{"formula": "HfMgO3", "sg": "R3c", "xc": "a fit to the RPA's screening (on r²SCAN's bands)", "screening wave vector [Å⁻¹]": 1.45}
{"formula": "BiSc2O", "sg": "P4/nmm", "xc": "DFT-r2SCAN", "clean-limit coherence length (r2SCAN) [nm]": 2092, "London magnetic penetration depth of the defect-free crystal from r2SCAN [nm]": 71, "r2SCAN-calculated λ × mean-squared phonon energy [meV²]": 251, "logarithmic average phonon frequency ω_log [meV]": 18.0}
{"formula": "ordered Hg0.5Cd0.5Se0.5S0.5", "sg": "R3m", "case": "(11-20) face", "xc": "DFT-r2SCAN", "VBM depth below vacuum [eV]": 5.8}
{"formula": "ZnLiRbO2", "sg": "I-4m2", "xc": "r²SCAN+rVV10", "enthalpy of formation [eV/atom]": -1.7}
{"formula": "Hg2CdZnS4", "sg": "I-42m", "xc": "DFT-r2SCAN", "shear modulus μ [GPa]": 19, "Young's modulus (Y) [GPa]": 52}
{"formula": "LiHf4Te8", "sg": "C2/m", "case": "(001) surface", "xc": "DFT-r2SCAN", "surface energy γ [J/m^2]": 0.1}
{"formula": "SnDy4Te3", "sg": "I4/mmm", "xc": "r²SCAN+rVV10", "volumetric mass density [g/cm^3]": 8.28, "E_hull (compound itself excluded from the hull) [meV per atom]": -2, "DOS(E_F) [per eV per atom]": 0.37}
{"formula": "VInO4", "sg": "Cmcm", "xc": "r²SCANh", "remark": "without LO-TO splitting", "ω_max(Γ) [cm^-1]": 965, "observed": "highest zone-centre phonon = 918 cm⁻¹ (Raman)"}